Computed values

r2SCAN+D4 gives NbNI [P4/nmm, no. 129] a cell volume per atom of 25.5 Å³ per atom. r2SCAN meta-GGA gives AgMgScF6 [Imma] a cell volume per atom of 16.1 Å³ per atom. r2SCAN+rVV10 predicts that Sr2TeBr2 [P-3m1, no. 164] has a cell volume per atom of 35.0 Å³ per atom. r2SCAN+rVV10 predicts that Cs2Sc5SbS10 [Pm, no. 6] has a cell volume per atom of 24.2 Å³ per atom. r2SCAN meta-GGA predicts that KCaO6(O2) [Iba2, no. 45] has a cell volume per atom of 16.8 Å³ per atom. GGA-PBE predicts that Lu7Pd2Te2 [Imm2] has a cell volume per atom of 25.8 Å³ per atom. As measured, it has a volume of 25.34 Å³/atom (diffraction). GGA-PBE gives LaVO3 [Pnma] a cell volume per atom of 12.1 Å³ per atom. When LaVO3 (Pnma) is measured, the volume is 12.11 Å³/atom (diffraction). r2SCAN meta-GGA gives MnGaAs2 [I-42d, no. 122] a cell volume per atom of 23.1 Å³ per atom. r2SCAN meta-GGA gives Zr4MoSiB2 [I4/mcm] a cell volume per atom of 16.2 Å³ per atom. HSEsol predicts that Na2ThS3 [Immm] has a cell volume per atom of 23.3 Å³ per atom. GGA-PBE predicts that KCuMn3S4 [Ima2] has a cell volume per atom of 23.2 Å³ per atom. r2SCAN meta-GGA gives PtBe2Al [I4/mmm, no. 139] a cell volume per atom of 11.5 Å³ per atom. r2SCAN+D4 gives POCl3 [Pnma, no. 62] a cell volume per atom of 24.2 Å³ per atom. GGA-PBEsol gives Cs3AuSe2 [R-3c] a cell volume per atom of 42.7 Å³ per atom. GGA-PBE predicts that Ba3MgTa2O9 [P-3m1] has a cell volume per atom of 14.0 Å³ per atom. Experimentally, it has a volume of 13.65 Å³/atom (diffraction). r2SCAN meta-GGA predicts that Mn2TlAsTe [Cmcm] has a cell volume per atom of 26.3 Å³ per atom. DFT-LDA predicts that Cu2MgO4 [I41/a, no. 88] has a cell volume per atom of 9.2 Å³ per atom. r2SCAN+rVV10 gives BaPtS3 [P63/mmc, no. 194] a cell volume per atom of 23.3 Å³ per atom. r2SCAN meta-GGA gives CuPdO2 [I4122, no. 98] a cell volume per atom of 11.6 Å³ per atom. r2SCAN+U gives Fe4VO8 [C2/m, no. 12] a cell volume per atom of 11.0 Å³ per atom. r2SCANh gives La2TiO4S [P4/nmm, no. 129] a cell volume per atom of 15.5 Å³ per atom. GGA-PBE gives Cs2PbMgF6 [Fm-3m, no. 225] a cell volume per atom of 18.8 Å³ per atom. GGA-PBE gives orthorhombic antiperovskite Ba3GeO a cell volume per atom of 31.5 Å³ per atom. r2SCAN meta-GGA predicts that Ta2W3Re2Ni2 [I4/mmm] has a cell volume per atom of 14.8 Å³ per atom.